Calculated properties

- NaLaTi2O6 (P4/mmm), +1.6% uniaxial strain along [110]: GGA-PBEsol calculated smallest direct gap 2.057 eV
- Mo2Se3Te5W2 (Pm): r2SCAN+rVV10 density of states within about 0.4 eV of the Fermi level 0.250 states/eV per atom
- Mn (Fm-3m): SCAN calculated band gap 0.0 eV [experimental value: Mn (P4132): band gap = 0 eV (a metal, no gap)]
- Hg2SSe (P3m1), +1% uniaxial strain along [0001]: HSEsol calculated band gap 0.0 eV
- ZnSn3S4 (R-3m): GGA-PBEsol calculated band gap 0.0 eV
- CrTiCN (R3m), -3% biaxial strain in the (0001) plane: r²SCAN (remark: doubtful) net magnetic moment 0.6 μB per atom
- N2SiZn (P-6m2): RPBE+D3 density of states within about 0.2 eV of the Fermi level 0.273 states/eV per atom, mean Fermi velocity 5.078 10⁵ m/s
- GaAl3N4 (P-43m), +5.4% shear strain between [001] and [110]: GGA-PBE mean electron effective mass 0.43 electron masses
- Fe4GeSi3 (R3), +3% biaxial strain in the (0001) plane, other dimensions held: GGA-PBEsol energy relative to the unstrained cell 31.00 meV/atom, mean in-plane stress, positive in tension 13.90 GPa
- HfO2 (P42/mnm), on the lattice of RuO2: HSE calculated band gap 6.3 eV [experimental value: unstrained HfO2 (monoclinic, P21/c): band gap = 5.7 eV]
- Zn3S2Se (P3m1), +4.5% biaxial strain in the (0001) plane: GGA-PBE volume 23 Å³ per atom
- PS4Ti, atomically thin sheet: GGA-PBEsol mean distance to the nearest neighbour 2.124 Å, height between the outermost atoms 3.870 Å, lattice constant a 6.966 Å, lattice constant b 11.11 Å, mean distance from the Ti site to its 6 nearest neighbours 2.454 Å
- AlAsGa2N2 (P3m1): GGA-PBE density of states within about 0.4 eV of the Fermi level 0.157 states/eV per atom
- O9Pb3SnTi2 (Cm), -0.5% uniaxial strain along [010]: DFT-LDA (remark: doubtful: the cell may not be fully relaxed) mean transverse strain 0.140 %
- Zr5CN4 (C2/m), +1% biaxial strain in the (100) plane: r²SCAN volume 12 Å³ per atom
- MoO6Se (P4/mmm): DFT-LDA density of states within about 0.2 eV of the Fermi level 0.559 states/eV per atom
- alpha-AgS2Sb (C2/c), +1.5% uniaxial strain along [001]: PBE0@PBE calculated band gap 2.8 eV [experimental value: unstrained AgS2Sb (miargyrite, C2/c): band gap = 1.7 eV]
- HfO5W (Pmn21): PET-OMat-S (machine-learned potential) (remark: without LO-TO splitting) highest zone-center phonon frequency 921 cm⁻¹
- Ba2F8GeSn (P4mm): rVV10 mean electron effective mass 0.67 electron masses
- WC-type NNb: RPBE volume 11 Å³ per atom [experimental value: volume = 10.44 Å³/atom (diffraction)]
- Mo3W (P2/m): SevenNet-l3i5 (machine-learned potential) (remark: without LO-TO splitting) highest zone-center phonon frequency 212 cm⁻¹
- tetragonal BaO2 (I4/mmm), +2% uniaxial strain along [100], other dimensions held: optB88-vdW calculated smallest direct gap 2.416 eV
- Ag2Se (Fm-3m): GGA-PBE lowest optical phonon at the zone centre (negative if imaginary) 38.89 cm⁻¹
- B2FFeO4 (P1): PBE+U volume 9 Å³ per atom
- Cl2F3K5 (R-3m), at 3 GPa: DFT-LDA calculated band gap 5.0 eV
- CrMo5N8Ti2 (P3m1): GGA-PBE volume 10 Å³ per atom
- half-Heusler NiMnSb (F-43m): DFT-LDA volume 16 Å³ per atom [experimental value: volume = 17.35 Å³/atom (diffraction)]
- AsInPSb (Pmm2): WC calculated band gap 0.0 eV
- BiNa3 (Fm-3m): GGA-PBEsol volume 28 Å³ per atom
- Heusler AgAuZn2, +1.6% biaxial strain in the (001) plane: GGA-PBEsol density of states within about 0.2 eV of the Fermi level 0.235 states/eV per atom, mean Fermi velocity 14.26 10⁵ m/s, mean in-plane stress, positive in tension 0.087 GPa
- Li2PtH4 (I4/mmm): HSE calculated band gap 2.9 eV
- gamma-CuTi: r²SCAN density of states at the Fermi level 0.586 states/eV per atom, mean Fermi velocity 3.965 10⁵ m/s